Simulation summary

formula, symmetry, system, functional, atomic volume [Å³/atom], measured
rutile-type RuO2, -, +3% biaxial strain in the (110) plane, DFT (r2SCAN), 10.9, unstrained RuO2 (P42/mnm): volume = 10.45 Å³/atom (diffraction)
H4NF, P63mc, -, PET-OMat-S+D3(BJ) (machine-learned potential), 10.0, volume = 10.17 Å³/atom (diffraction)